Calculated properties

Formula & Symmetry & System & Method & Remark & Result & expt. \\
\hline
Al$_{2}$Cu$_{3}$Ag$_{2}$ & C2/m & - & HSE06 & - & D(E) averaged from about 0.4 eV below to about 0.4 eV above E$_{F}$ 0.217 states/eV per atom & - \\
AlMn$_{3}$Cr$_{2}$ & P4/mmm & under 10 GPa & PET-OMat-S (machine-learned potential) & without LO-TO splitting & ω$_{max}$(Γ) 409 cm⁻¹ & - \\
Mg$_{2}$B & R$\bar{3}$m & - & HSE06 & doubtful: it includes the strain energy of another functional's geometry & enthalpy of formation -0.05 eV per atom & - \\
barium triselenide & P$\bar{4}$2$_{1}$m & [100] axis strained uniaxially by +1.2% & r2SCAN & - & mean atomic volume 29.1 A^3/atom & unstrained BaSe3 (P-421m): volume 28.15 Å³/atom (diffraction) \\
SrSb$_{2}$HfO$_{6}$ & R3 & - & PBEsol & without LO-TO splitting & ω$_{max}$(Γ) 676 cm⁻¹ & - \\
MgSc2Ir & P4/mmm & on the lattice of MgSc2Ni & r2SCAN & - & D(E) averaged from about 0.2 eV below to about 0.2 eV above E$_{F}$ 0.630 states/eV per atom; Drude plasma energy ħω_p averaged over directions 3.589 eV; ħω_p,ab 3.989 eV; unscreened plasma frequency along c 2.612 eV; orientationally averaged ρλ figure of merit 15.24 10⁻¹⁶ Ω m²; in-plane ρλ product 12.93 10⁻¹⁶ Ω m² & - \\
SrCd2GeSi & Fmm2 & - & r2SCAN+SOC & - & D(E) averaged from about 0.4 eV below to about 0.4 eV above E$_{F}$ 0.274 states/eV per atom & - \\
GaInSSe & R3m & - & MACE-MPA-0+D3(BJ) (machine-learned potential) & - & enthalpy of formation -0.58 eV per atom & - \\
PbCuAg$_{2}$Te$_{4}$ & I$\bar{4}$2m & - & PBEsol & - & lowest q = 0 optical phonon frequency ν$_{opt}$ (minus sign if imaginary) 37.24 cm⁻¹ & - \\
Al$_{3}$ZnSc$_{2}$ & P6$_{3}$/mmc & - & PET-OMAD-S (machine-learned potential) & without LO-TO splitting & ω$_{max}$(Γ) 439 cm⁻¹ & - \\
In$_{2}$Au$_{2}$Lu & I4/mmm & - & PBEsol & doubtful & D(E) averaged from about 0.2 eV below to about 0.2 eV above E$_{F}$ 0.434 states/eV per atom & - \\
Zn$_{2}$Cu$_{4}$Si$_{2}$Se$_{5}$S$_{3}$ & P1 & +4.5% shear deformation between [001] and [100] & r2SCAN & - & average nearest-neighbour interatomic distance 2.251 Å; shortest center-to-vertex distance in the Cu coordination polyhedron 2.255 Å; longest Cu bond length in the first coordination shell 2.446 Å & - \\